Q: What does PET-MAD-S 1.6 (machine-learned potential) give for In₃Sb₂ (space group P3̄m1)?
A: The ΔH_f is -0.05 eV per atom.

Task: estimate the r2SCAN+rVV10 result for Rb₂GeF₄Br₂ (space group I4/mmm).
Answer: ΔH_f -2.49 eV per atom

Q: What does rev-vdW-DF2 give for Ti₂MoNi (space group P4/mmm)?
A: The ΔH_f is -0.29 eV per atom.

Task: estimate the DFT (LDA) result for PbGe₁₃ (space group I4̄m2) (remark: doubtful: it includes the strain energy of another functional's geometry).
Answer: ΔH_f 0.06 eV per atom

Task: estimate the rSCAN result for TiMoPtAl (space group Pmmm) (remark: doubtful: it includes the strain energy of another functional's geometry).
Answer: ΔH_f -0.67 eV per atom

Q: What does WC give for Hg₂Mg₂Se₃Te (space group P4̄m2)?
A: The ΔH_f is -0.72 eV per atom.

Task: estimate the DFT-PBEsol result for SnHfO3 (space group R3m) (started as R3m).
Answer: ΔH_f -2.56 eV per atom

Task: estimate the r2SCAN+SOC result for Ti₄GaSnN₂ (space group P6̄m2).
Answer: ΔH_f -1.24 eV per atom

Q: What does DFT-r2SCAN give for Zr6Ta3IrRh2 (space group Cmmm)?
A: The ΔH_f is -0.41 eV per atom.

Task: estimate the SevenNet-0 (machine-learned potential) result for BaRuIrGe₂ (space group I4̄m2).
Answer: ΔH_f -0.60 eV per atom

Task: estimate the DFT-PBEsol result for Sr₂CuI₆ (space group C2/m) (remark: doubtful: it includes the strain energy of another functional's geometry).
Answer: ΔH_f -1.31 eV per atom

Task: estimate the r2SCAN+SOC result for MoW₂AlN₄ (space group P3m1).
Answer: ΔH_f -0.47 eV per atom

Task: estimate the DFT-HSE06 result for BaSrCa₂Sn₂ (space group Pmn2₁).
Answer: ΔH_f -0.75 eV per atom

Task: estimate the DFT-HSE06 result for Sc₃Pt₂Mg (space group P4/mmm).
Answer: ΔH_f -0.97 eV per atom

Q: What does DFT (LDA) give for PbHgSe₂ (space group R3m)?
A: The ΔH_f is -0.15 eV per atom.

Q: What does DFT-HSE06 give for HfTe (space group I4₁md) (remark: doubtful: it includes the strain energy of another functional's geometry)?
A: The ΔH_f is -0.81 eV per atom.

Q: What does DFT-PBEsol give for B2 RhAl (space group Pm3̄m)?
A: The ΔH_f is -1.09 eV per atom.
Experimentally, it has a formation enthalpy of -1.102 eV/atom (powder, direct synthesis calorimetry).

Task: estimate the r2SCAN+SOC result for SrLaAg₂Ge₂ (space group P3̄m1).
Answer: ΔH_f -0.61 eV per atom

Q: What does DFT-r2SCAN give for MgLaNi2P2 (space group P-3m1)?
A: The ΔH_f is -0.96 eV per atom.

Task: estimate the vdW-DF2 result for Pd₂Si (space group I4/mmm).
Answer: ΔH_f -0.22 eV per atom
Experiment gives Pd2Si (P-62m) a formation enthalpy of -0.828 eV/atom (298 K).

Task: estimate the PET-OMAD-S (machine-learned potential) result for WMoGeSi₃ (space group Cm).
Answer: ΔH_f -0.42 eV per atom

Task: estimate the PET-OMat-S (machine-learned potential) result for Hf₂NbC₃ (space group P3̄m1).
Answer: ΔH_f -0.87 eV per atom

Task: estimate the DFT-r2SCAN result for Hf₂TaNb₃C₄ (space group C2).
Answer: ΔH_f -0.80 eV per atom

Q: What does BEEF-vdW give for Ti₄NbMo₃N₄ (space group I4mm)?
A: The ΔH_f is -0.99 eV per atom.